When Pd2Ti3W (space group Cmmm) (at 1.5 GPa) is calculated with EAM (force field) (remark: doubtful: it relaxed to a cell whose proportions differ from the given one's by over 8%), the volume per atom is 17 Å3/atom.
When Sc2Pb (space group P63/mmc) is calculated with HSE06, the volume per atom is 23 Å3/atom.
We ran PBEsol on BaAuZn2Si (space group I4mm) and found that its volume per atom is 21 Å3/atom.
We ran OFR2 on CrB-type SiY and found that its volume per atom is 21 Å3/atom.
We ran HSE06 on AlInSe2 (space group P4/mmm) and found that its volume per atom is 23 Å3/atom.
When Pd2Sn3 (space group P-3m1) is calculated with MACE-MPA-0 (machine-learned potential), the volume per atom is 22 Å3/atom.
When AgSn2Y (space group P4/mmm) is calculated with r²SCAN, the volume per atom is 23 Å3/atom.
When Cl6Rb2Sn (space group R-3) is calculated with PBEsol, the volume per atom is 29 Å3/atom. As measured, Cl6Rb2Sn (Fm-3m) has a volume of 28.94 Å³/atom (diffraction).
We ran rVV10 on SnBi2Se2Te2 (space group R3m) (+1.6% biaxial strain in the (0001) plane) and found that its volume per atom is 33 Å3/atom.
We ran PET-OMat-S (machine-learned potential) on B2FeO6Tl (space group R-3) (remark: not the ground state) and found that its volume per atom is 11 Å3/atom.
When GeSiSn2 (space group Cm) is calculated with r²SCAN, the volume per atom is 30 Å3/atom.
We ran BEEF-vdW on As2CdCs2Mg (space group P-4m2) and found that its volume per atom is 33 Å3/atom.